DFT results

Compound  Space group  Case  Method  Remark  Result  measured
Fe3Co4Ge2  P-3m1, no. 164  -  r²SCAN  -  maximum magnetic moment on an individual atom 3.06 Bohr magnetons; magnetization 1.62 T; magnitude of the spin polarization at the Fermi level 41 %; energy of the lowest non-ferromagnetic order relative to the ferromagnetic state 103 meV per magnetic atom  -
dicalcium manganate  I4/mmm, no. 139  (0 0 1)-oriented surface  r²SCAN  -  surface energy γ 0.94 J/m^2  -
CdSbSe2Cl  C2/m, no. 12  -  r²SCAN+rVV10  -  theoretical density 5.42 g/cm³; formation energy with respect to competing phases 12 meV per atom; cohesive energy per atom 2.87 eV/atom  -
Rb2CuTaTe4  Fddd, no. 70  -  AMSET without the carriers' screening of phonons (r²SCAN's bands fitted to HSE06's, with spin-orbit coupling)  -  n-type carrier mobility at 600 K computed with AMSET 2 cm² V⁻¹ s⁻¹; AMSET-calculated power factor (PF) at 600 K, maximised over electron concentration 2.3 μW/(cm K²); S (AMSET, ne = 10¹⁹ cm⁻³, T = 600 K) -469 μV K⁻¹; peak dimensionless figure of merit for electron carriers at 600 K with an assumed phonon thermal conductivity κph 0.13; electron drift mobility along the second-best axis at T = 600 K from AMSET 1 cm² V⁻¹ s⁻¹; intrinsic electron–polar-phonon scattering rate at 600 K 507.5 per ps  -
4H-niobium diselenide  -  -  r²SCAN+rVV10  the magnetic order is undecided  maximum magnetic moment on an individual atom 0.55 Bohr magnetons; magnetization 0.15 T; magnitude of the spin polarization at the Fermi level 64 %; energy of the lowest non-ferromagnetic order relative to the ferromagnetic state 2 meV per magnetic atom  -
Nb3Al2N  P4_132, no. 213  (2 2 1)-oriented surface  r²SCAN  -  surface energy γ 2.25 J/m^2  -
Al2SiTe  I-42d, no. 122  -  r²SCAN+rVV10  -  mean atomic volume 26.2 A^3/atom  -
Y3Sb2Te  P-3m1  -  r²SCAN  -  G 39 GPa; E 97 GPa  -
CuSb  P63/mmc  -  r²SCAN  -  mean atomic volume 19.3 A^3/atom  -
LuMnSi  Pnma, no. 62  -  r²SCAN  -  mean atomic volume 17.9 A^3/atom  volume = 17.65 Å³/atom (diffraction)
LaRuGe3  I4mm, no. 107  -  r²SCAN  -  theoretical density 7.63 g/cm³; formation energy with respect to competing phases -41 meV per atom; cohesive energy per atom 5.03 eV/atom; total DOS at the Fermi energy 0.39 per eV per atom  -
Mg5SeS4  I4/m, no. 87  temperature: 600, bands: hse06, carriers: electrons, doping: 19  AMSET without the carriers' screening of phonons (r²SCAN's bands fitted to HSE06's, with spin-orbit coupling)  -  n-type carrier mobility at 600 K computed with AMSET 23 cm² V⁻¹ s⁻¹; electron drift mobility along the second-best axis at T = 600 K from AMSET 23 cm² V⁻¹ s⁻¹; POP share of the total electron scattering rate at 600 K (pure crystal) 99 %; intrinsic electron–polar-phonon scattering rate at 600 K 217.6 per ps; AMSET-calculated mobility at 600 K for an electron concentration of 10¹⁹ cm⁻³ 21 cm² V⁻¹ s⁻¹; electrical conductivity σ calculated with AMSET for 10¹⁹ cm⁻³ electron doping at 600 K 33 S/cm  -
wurtzstannite copper cadmium germanium sulfide  -  -  Boltzmann equation in the hybrid HSE06  -  coherence (tunnelling) conductivity normalised to total κL at room temperature (HSE06 + BTE) 2.79 %; ratio of κL along the most conductive direction to that along the least conductive at room temperature (Boltzmann transport, HSE06) 1.37; lowest directional lattice thermal conductivity at room temperature from the Boltzmann transport equation with HSE06 3.70 W/(m·K); HSE06 mean relative line width of the phonon modes at room temperature from the Peierls-Boltzmann equation 3.29 %; directionally averaged HSE06 κL at room temperature 4.5 W/(m·K)  -
Fe3Al  Fm-3m  compare: structure  LDA against the same structure relaxed again  -  ΔE (LDA) relative to the lower-lying structure reported for this attempt 9 meV per atom  -
Zr3Fe4Si4  Immm, no. 71  -  r²SCAN, from the optical spectrum  -  free-carrier plasma energy 1.90 eV  -
orthorhombic distrontium silicide  -  -  strained cells' levels (r²SCAN, without spin-orbit coupling)  -  deformation potential Ξ of the conduction band 2.9 eV  -
TbTiO3F  C2/m, no. 12  -  HSEsol  4f moments left out  total magnetic moment per atom 0.00 μB per atom  -
Lu2C  R-3m, no. 166  -  vdW-DF-cx  -  total magnetic moment per atom 0.00 μB per atom  -
CdBeSe2  I-42d, no. 122  temperature: 300  r²SCAN  -  κL,c(300 K) from DFT (r2SCAN) + phonon BTE 6.28 W/(m·K)  -
Sc2S  P-3m1, no. 164  -  r²SCAN  -  theoretical density 3.26 g/cm³; formation energy with respect to competing phases 17 meV per atom; cohesive energy per atom 5.07 eV/atom; total DOS at the Fermi energy 0.56 per eV per atom  -
Ca2ZnSi  P21/m  -  r²SCAN  -  E_form -0.46 eV/atom  -
K2Nb3Cl9  C2/m, no. 12  -  a calculation of effective masses (r²SCAN on HSE06's structure, without spin-orbit coupling)  -  splitting between the spin-up and spin-down conduction band minima 0.00 eV; energy separation to the next conduction band at the CBM 0.04 eV; minimum VB1–VB2 splitting over states near the VBM 0.87 eV; hole effective mass in the lightest direction 10.00 m₀; maximum eigenvalue of the hole effective-mass tensor 20.17 m₀; energy separation between the VBM and the opposite-spin valence band edge 0.00 eV  -
Zr3Nb2Ge3  P6_3/mcm, no. 193  (10-12)-oriented surface  r²SCAN  -  WF 3.96 eV  -
perovskite strontium chromite  -  j: 0.2, double counting: following, bands: r2scan, kelvin: 600  r²SCAN+DMFT at 600 K with J = 0.2 eV  -  relative change in resistivity for a tenfold reduction in the assumed scattering rate 59 %  -
europium orthovanadate  I4_1/amd, no. 141  -  r²SCAN  -  theoretical density 5.31 g/cm³; formation energy with respect to competing phases -153 meV per atom; cohesive energy per atom 6.02 eV/atom  -
Bi4MgSe7  P-3m1  -  r²SCAN+rVV10  -  total magnetic moment per atom 0.00 μB per atom  -
Lu6RhBi2  P-62m, no. 189  -  r²SCAN  -  bulk modulus B 68 GPa  -
Cu2MgSiS4  I-42m, no. 121  -  r²SCANh  -  calculated energy gap 2.88 eV  Cu2MgSiS4 (Pmn21): band gap = 3.2 eV (powder, UV/Vis/NIR diffuse reflectance)
Sc3AlB4  P-6m2, no. 187  spin-orbit: if heavy  r²SCAN  -  ρ(300 K) for 8 nm × 8 nm wire (r2SCAN, SOC-corrected where applicable) 26.9 μΩ-cm  -
HfSnO4  P2/c, no. 13  temperature: 300  r²SCAN  -  largest eigenvalue of κ_lat (r2SCAN, phonon BTE, T = 300 K) 18.23 W/(m·K); r2SCAN-BTE orientationally averaged lattice thermal conductivity at room temperature in the isotopically pure limit 16.18 W/(m·K); relative weight of four-phonon processes in the scattering of heat-conducting phonons at room temperature (r2SCAN Boltzmann transport) 2.7 %; Λ at κ_cum/κL = 0.5 (r2SCAN phonon BTE, 300 K) 77.6 nm; r2SCAN-BTE κl ∥ a at room temperature 17.36 W/(m·K); r2SCAN lattice thermal conductivity κL in the b direction at room temperature from the phonon Boltzmann equation 12.68 W/(m·K)  -
Ba3Ge2B6O16  P-1, no. 2  -  HSE06  -  calculated energy gap 6.34 eV  -
AlTa2O6  P4_2/mnm, no. 136  gap: HSE06, wavelength: 589, thickness: 500  r²SCAN with independent particles and HSE06's gap, where absorption reaches 1 per μm  by direct transitions alone, 0.07 eV above the indirect gap  optical absorption edge taken at α = 1 μm⁻¹ 1.55 eV  -